{"compound": "C18H16Cl2N4O2S2", "space_group": "P-1", "method": "r²SCAN+rVV10", "harmonic mean of the directional hole effective masses [m_e]": 7.390}
{"compound": "EuNiPb3", "space_group": "I4mm, #107", "method": "PET-OMat-S (machine-learned potential)", "minimum optical phonon frequency ω_min at the Γ point (imaginary modes negative) [cm⁻¹]": 40.40}
{"compound": "Sc3Fe2Au", "space_group": "P4/mmm, #123", "method": "DFT-PBEsol", "remark": "doubtful: the average over energy may be far from the value at the Fermi level itself, and can even change the other way", "near-Fermi-level density of states (DOS, window half-width ≈ 0.2 eV) [states/eV per atom]": 0.612}
{"compound": "ScAlSi2", "space_group": "P-3m1, #164", "method": "DFT-r2SCAN", "cell volume per atom [A^3/atom]": 17.8}
{"compound": "Ca2ZrSnO6", "space_group": "Pm, #6", "method": "DFT-PBEsol", "density ρ [g/cm3]": 4.688, "mean nearest-neighbour distance [Å]": 2.091, "lattice parameter a [Å]": 4.088, "unit-cell parameter b [Å]": 4.037, "c [Å]": 8.292, "interaxial angle β in the conventional cell [degrees]": 91.52}
{"compound": "Sc3S4", "space_group": "Cmmm, #65", "method": "PET-MAD-S 1.6 (machine-learned potential)", "polycrystalline shear modulus in the Voigt-Reuss-Hill approximation [GPa]": 54.40, "aggregate Young's modulus Y (VRH) [GPa]": 130.7, "Poisson's ratio (Hill)": 0.202, "speed of sound (longitudinal, polycrystalline) [km s⁻¹]": 6.844, "polycrystalline transverse sound velocity [km s⁻¹]": 4.184, "Debye temperature derived from elastic moduli [K]": 506.0}
{"compound": "Mg2V2O7", "space_group": "P-1", "experiment": "volume = 12.13 Å³/atom (diffraction)", "method": "DFT-HSE06", "cell volume per atom [A^3/atom]": 12.2}
{"compound": "Mg8SeTe7", "space_group": "Pmm2, #25", "system": "+4.5% uniaxial deformation along [010]", "method": "SCAN", "cell volume per atom [A^3/atom]": 32.9}
{"compound": "Cd2LuPt", "space_group": "Cmcm, #63", "method": "DFT-HSE06", "calculated band gap [eV]": 0.00}
{"compound": "Cd2MgSSe2", "space_group": "P-3m1, #164", "method": "DFT-PBEsol", "harmonic mean of the directional hole effective masses [m_e]": 0.401, "polycrystalline shear modulus in the Voigt-Reuss-Hill approximation [GPa]": 37.54, "aggregate Young's modulus Y (VRH) [GPa]": 96.18, "c11 [GPa]": 123.0, "c12 [GPa]": 46.47}
{"compound": "HfPtO4", "space_group": "Cmmm, #65", "method": "SevenNet-l3i5 (machine-learned potential)", "cell volume per atom [A^3/atom]": 12.1}
{"compound": "GdSn", "space_group": "Pm-3m, #221", "system": "in the unit cell of LaSn", "method": "DFT-r2SCAN", "avg. Fermi velocity vF [10⁵ m/s]": 4.332, "spin polarisation in the vicinity of the Fermi level [%]": 46.36, "highest spin moment of any atom [μ_B]": 6.950}
{"compound": "Na2Nb2SeS5", "space_group": "Cm, #8", "method": "DFT-PBEsol", "near-Fermi-level density of states (DOS, window half-width ≈ 0.2 eV) [states/eV per atom]": 0.171}
{"compound": "Nb16CuPt", "space_group": "Cmmm, #65", "system": "+2.4% biaxial strain parallel to (010)", "method": "GFN1-xTB (tight binding)", "cell volume per atom [A^3/atom]": 18.9}
{"compound": "WMn4Al", "space_group": "F-43m", "method": "DFT-HSE06", "remark": "doubtful", "incompressibility [GPa]": 92}
{"compound": "Rh6ZnPt", "space_group": "Cmmm, #65", "method": "MACE-MPA-0 (machine-learned potential)", "incompressibility [GPa]": 246}
{"compound": "VSn2S4Se2", "space_group": "Cm", "system": "spins ferromagnetic", "method": "r²SCAN+D3(BJ)", "E_form [eV/atom]": -0.63}
{"compound": "Cu2InAlO4", "space_group": "P2/m, #10", "method": "DFT-r2SCAN", "E_form [eV/atom]": -1.78}
{"compound": "Ga2TeSe", "space_group": "P-6m2, #187", "method": "HSE06+D3", "density ρ [g/cm3]": 5.162, "mean nearest-neighbour distance [Å]": 2.506, "lattice parameter a [Å]": 3.924, "c [Å]": 16.70, "mean distance between the gallium site and the 4 closest atoms [Å]": 2.536}
{"compound": "BaNbS3", "space_group": "Pm-3m", "system": "+1.5% biaxial strain in the (001) plane", "method": "AM05", "cell volume per atom [A^3/atom]": 23.2}
{"compound": "AgInSn", "space_group": "P4mm, #99", "system": "pressure: 4 GPa", "method": "DFT-r2SCAN", "remark": "doubtful: the k-mesh, or the interpolation on it, may be too coarse", "lattice parameter a [Å]": 3.152, "c [Å]": 13.18}
{"compound": "Ca5Pb4Al", "space_group": "P4/mmm", "method": "r²SCAN+SOC", "E_form [eV/atom]": -0.59}
{"compound": "Nb2Mo5", "space_group": "I4/mmm, #139", "system": "+1.6% uniaxial deformation along [110]", "method": "DFT-PBEsol", "near-Fermi-level density of states (DOS, window half-width ≈ 0.2 eV) [states/eV per atom]": 0.537, "strain-induced change in total energy [meV atom⁻¹]": 3.207, "stress along the uniaxial loading direction (positive for tension) [GPa]": 3.897}
{"compound": "chalcopyrite cadmium germanium phosphide", "space_group": "I-42d, #122", "experiment": "volume = 22.15 Å³/atom (diffraction)", "method": "DFT-r2SCAN", "cell volume per atom [A^3/atom]": 22.5}